Calculated properties

compound; symmetry; system; measured; theory; result
Sn3Ge3N8; R3; -1.6% biaxial strain in the (0001) plane; -; PBEsol; "a-axis lattice constant 9.896 Å; lattice parameter c 6.294 Å; density 6.402 g/cm³; mean nearest-neighbour distance 1.889 Å; shortest Sn–neighbor distance in the first coordination shell 1.983 Å; longest Sn–X distance (X = first-shell neighbor) 2.038 Å"
GeHf5N8; I-4, tetragonal; -; -; PBE; "a-axis lattice constant 7.491 Å; lattice parameter c 6.653 Å; density 9.582 g/cm³; mean nearest-neighbour distance 1.986 Å; shortest N–neighbor distance in the first coordination shell 1.913 Å; longest N–X distance (X = first-shell neighbor) 2.243 Å"
Ga2AlP2Sb; Imm2, orthorhombic; -2.25% (001) biaxial strain; -; PBEsol; "a-axis lattice constant 3.920 Å; cell length b 3.922 Å; lattice parameter c 17.38 Å; density 4.351 g/cm³; mean nearest-neighbour distance 2.404 Å; shortest Ga–neighbor distance in the first coordination shell 2.369 Å"
cotunnite-type CaH2; Pnma; -1.6% biaxial strain in the (010) plane; "CaH2 (Pnma): a = 5.945, b = 3.592, c = 6.805 Å (powder X-ray diffraction, on the paper's own axes); unstrained CaH2 (Pnma): density 1.9 g/cm³ (298 K)"; PBE; "a-axis lattice constant 5.807 Å; cell length b 3.604 Å; lattice parameter c 6.657 Å; density 2.007 g/cm³; mean nearest-neighbour distance 2.271 Å; shortest Ca–neighbor distance in the first coordination shell 2.228 Å"
Sn2GeSi; P3m1; -; -; PBEsol; "a-axis lattice constant 4.258 Å; lattice parameter c 7.028 Å; density 5.088 g/cm³; mean nearest-neighbour distance 2.516 Å"
AgBiPCl; Pm, monoclinic; at 1.5 GPa; -; PBE; "a-axis lattice constant 3.933 Å; cell length b 4.091 Å; lattice parameter c 11.56 Å; density 6.940 g/cm³; mean nearest-neighbour distance 2.661 Å"
Mg2SnSiN4; I-4, tetragonal; -2% (001) biaxial strain; -; PBEsol; "a-axis lattice constant 4.617 Å; lattice parameter c 9.036 Å; density 4.336 g/cm³; mean nearest-neighbour distance 1.877 Å; shortest N–neighbor distance in the first coordination shell 1.762 Å; longest N–X distance (X = first-shell neighbor) 1.762 Å"
LaBiTi2O6; R32, rhombohedral; at 7.5 GPa; -; PBEsol; "a-axis lattice constant 5.584 Å; lattice parameter c 12.82 Å; density 7.766 g/cm³; mean nearest-neighbour distance 2.055 Å; ⟨d_NN⟩ (Ti site, 6-fold coordination) 1.970 Å"
Mn2CoWO6; R3; -; -; PBE+U; "a-axis lattice constant 5.312 Å; lattice parameter c 14.41 Å"
MgHfTiO5; Amm2, orthorhombic; -2% (100) biaxial strain; -; PBEsol; "a-axis lattice constant 10.34 Å; cell length b 3.779 Å; lattice parameter c 9.796 Å; density 5.738 g/cm³; mean nearest-neighbour distance 1.930 Å; shortest Ti–neighbor distance in the first coordination shell 1.788 Å"
IrRhPd2; C2/m, monoclinic; uniaxial strain ε = -3% along [001]; -; PBEsol; "a-axis lattice constant 9.042 Å; cell length b 2.753 Å; lattice parameter c 4.558 Å; density 15.12 g/cm³; mean nearest-neighbour distance 2.660 Å; shortest Pd–neighbor distance in the first coordination shell 2.658 Å"
Gd3Au3Ga8; Immm, orthorhombic; -; -; PBE+U; "a-axis lattice constant 4.365 Å; cell length b 9.732 Å; lattice parameter c 12.86 Å"
TlMnTaO4; P4_322, tetragonal; -; -; PBE+U; "a-axis lattice constant 6.852 Å; lattice parameter c 8.817 Å"
MnCoNi6; Pmm2; +4.5% uniaxial strain along [001]; -; PBE; "a-axis lattice constant 4.035 Å; cell length b 4.947 Å; lattice parameter c 4.559 Å; density 8.502 g/cm³; mean nearest-neighbour distance 2.451 Å; shortest Ni–neighbor distance in the first coordination shell 2.413 Å"
HfZrN2; C2/m; -; -; PBE; "a-axis lattice constant 10.71 Å; cell length b 3.228 Å; lattice parameter c 11.19 Å; density 10.39 g/cm³; mean nearest-neighbour distance 2.262 Å; lattice angle β of the conventional cell 100.1 °"
anti-ThCr2Si2-type Er2BiO2; -; -; a = 3.845 Å (powder); PBEsol; "a-axis lattice constant 3.807 Å; lattice parameter c 13.67 Å; density 9.644 g/cm³; mean nearest-neighbour distance 2.466 Å; shortest O–neighbor distance in the first coordination shell 2.192 Å; longest O–X distance (X = first-shell neighbor) 2.192 Å"